Calculated properties

crystal	symmetry	system	functional	remark	result	measured
Rb3VSeTe3	R3m	-	GGA-PBEsol	-	energy of formation -0.8 eV per atom	-
Ca3STe2	P-3m1	-	r²SCAN	-	elastic constant C13 29.30 GPa; elastic constant C33 78.19 GPa; elastic constant C44 36.55 GPa; Poisson's ratio (Hill average) 0.229; longitudinal speed of sound in a polycrystal 4.702 km/s; transverse speed of sound in a polycrystal 2.788 km/s	-
V5Ge3	P6_3/mcm	uniaxial strain ε = -1% along [1-100]	r²SCAN	doubtful	density of states within about 0.4 eV of the Fermi level 0.692 states/eV per atom; spin polarisation near the Fermi level 12.68 %; largest spin moment on one atom 1.102 μB; energy relative to the unstrained cell 1.090 meV/atom; uniaxial stress, positive in tension -2.428 GPa	-
Si2HCl5	P21/c	+3.6% uniaxial strain along [001]	HSE06+D3	-	calculated smallest direct gap 6.202 eV	-
MgLa2Cu3Al4	P-4m2	biaxially strained by -3.6% in the (100) plane, cell otherwise fixed	HSE	-	calculated band gap 0.0 eV	-
ordered PbSe0.5Te0.5	Pmn2_1	-	GW (G₀W₀@PBEsol)	-	calculated smallest direct gap 0.857 eV	PbSe0.5Te0.5 (alloy, Fm-3m): band gap = 0.3 eV (300 K, optical gap)
Sc2GeO2	I4/mmm	-	rSCAN	-	density of states within about 0.2 eV of the Fermi level 0.253 states/eV per atom	-
ordered NaSe0.5S0.5	P6_3mc	biaxial ε∥ = +1.6%, (10-10) plane	PET-OMat-S (machine-learned potential)	-	volume 25 Å³ per atom	-